At the GGA-PBEsol level, Ni3RuSi8 (Pm-3m) shows a calculated band gap Eg of 0.00 eV.
According to SCAN, the Na₂PtC₂(11-20) surface (P-3m1) (4.5 Å thick layer) has an electron affinity of 2.01 eV.
According to vdW-DF2, the BaZnPF(100) surface (P4/nmm) (6.3 Å thick layer) has a calculated lowest direct bandgap of 1.004 eV.
At the HSE06@PBE level, the (100) surface of RbO (Immm) (8.3 Å film) shows an electron affinity of 0.84 eV.
According to PBE0@PBE, the PbSnSTe(11-20) surface (R3m) (4.4 Å thick layer) has an IP of 5.43 eV.
At the PET-OMat-S (machine-learned potential) level, a 2D slab of HgGeBr₆ shows a formation energy from the elements of -0.58 eV per atom.
According to HSE06+D3(BJ), the (11-20) surface of Cd2ZnS3 (P3m1) (6.1 Å film) has a calculated band gap Eg of 2.94 eV.
According to GGA-PBEsol, the Si₂CGe(11-20) surface (P3m1) (7.0 Å thick layer) has a mean nearest-neighbor separation of 1.995 Å, a distance between the top and bottom atomic planes of the slab of 6.552 Å and a shortest nearest-neighbor distance of 1.802 Å.
According to r²SCAN+D3(BJ), a 2D slab of H₄SnN₂F₂ (C2/m) (1L) has an electron affinity of 1.92 eV.
According to GGA-PBEsol, a (110) thin film of AlAs (thickness t ≈ 8 Å) has an electron affinity of 4.35 eV.
According to PBE+D3(BJ), a sheet of TaNbMo2O11 (R3m) (1 layer) has a cleaving energy of 0.47 J/m^2.
According to GGA-PBEsol, Ga₄As₃N (P-43m) has a bulk modulus of 84 GPa.
According to LDA, Sn on the In site (Sn_{In}) in CuPt-ordered In₀.₅Ga₀.₅Sb (x_Sn = 25%) has a lattice parameter a of 4.423 Å, a lattice parameter c of 21.86 Å, an average distance from the dopant site to its 4 nearest neighbors of 2.818 Å and a change in cell volume per atom of 1.592 %.
Experiment gives HfO2 (phase not stated) an electron affinity of 2.7 eV. According to GGA-PBE, the HfO₂(100) surface (P4₂/nmc) (7.2 Å thick layer) has an electron affinity of 2.11 eV.
According to MACE-MPA-0 (machine-learned potential), the MoP₂(100) surface (C2/m) (7.4 Å thick layer) has a specific surface energy of 1.50 J/m^2.
According to GGA-PBE, the FeB-type TiB(001) surface (4.5 Å thick layer) has a density of states within about 0.2 eV of the Fermi energy of 0.983 states/eV per atom.
At the PBE+D3(BJ) level, a sheet of PtPBr (P3m1) (3 layers) (remark: doubtful) shows an IP of 5.20 eV.
According to GGA-PBE, a neutral Al vacancy (site 2 of 2) in InGaAl2O6 (R3) (40-atom cell) has a total magnetization of the cell of 3.001 μ_B and a maximum local spin moment of 0.288 μ_B.
According to GGA-PBEsol, the (010) face of tsumgallite (HGaO₂) (7.4 Å thick layer) has an electron affinity of 4.08 eV.
According to LDA, the ordered PbS₀.₅Te₀.₅(11-20) surface (R-3m) (6.5 Å thick layer) has a work function Φ of 4.54 eV.
According to MACE-MPA-0 (machine-learned potential), CoPtGeSi (P2₁) has a lowest ω_opt(Γ) (< 0 if imaginary) of 73.80 cm^-1.
At the GGA-PBE level, the (110) face of metacinnabar (HgS) (12.5 Å thick layer) shows an electron affinity of 5.01 eV.
According to SevenNet-0 (machine-learned potential), a neutral S antisite on the Cd site (S_{Cd}) (site 2 of 3) in ordered Zn₀.₂₅Cd₀.₇₅S (Cm) (32-atom cell, chemical potentials of the pure elements) has an E_f of 2.77 eV.
When NaS2 (I-42d) is measured, a = 9.597, c = 11.789 Å (diffraction). At the GGA-PBE level, NaS₂ (I-42d) shows a lattice parameter a of 9.687 Å and a lattice parameter c of 11.94 Å.
According to WC, ScYSi₂O₇ (C2) has an electron effective mass of 1.83 m₀.
Experiment gives SiC (phase not stated) a mean surface energy of 2.8 J/m² (ceramic). According to GGA-PBEsol, the SiC(10-10) surface (P6₃/mmc) (9.9 Å thick layer) has a specific surface energy of 3.34 J/m^2.
At the PET-MAD-S 1.6 (machine-learned potential) level, BaSr₂TiMoO₈ (R3m) shows a highest Γ-point phonon frequency of the simulation cell of 957.0 cm^-1.
Experiment gives Li (Im-3m) a bulk modulus of 12 GPa (298 K). At the LDA level, Li (Im-3m) shows a bulk modulus of 15 GPa.
At the vdW-DF-cx level, Cl on the S site (Cl_{S}) (site 5 of 6) in ordered MoS₁.₅Se₀.₂₅Te₀.₂₅ (P3m1) (1-in-18 replacement) (remark: doubtful: it includes the strain energy of another functional's geometry) shows a ΔE_sub of 1.17 eV.
As measured, Sb2Se3 (orthorhombic, Pbnm setting, Pnma) has an ionisation energy of 5.13 eV ((100) face, XPS valence band edge and secondary electron cut-off). At the HSEsol level, a 2D slab of Sb₂Se₃ (Pnma) (1L) shows an IP of 5.64 eV.
According to r²SCAN, CaH₁₂O₆Br₂ (P321) has a calculated largest spacing between adjacent energy levels near the Fermi level of 4.817 eV and a calculated occupied-unoccupied gap of 4.817 eV.
At the PET-OMAD-S (machine-learned potential) level, the rock-salt PbSe(001) surface (9.3 Å thick layer) shows a specific surface energy of 0.28 J/m^2.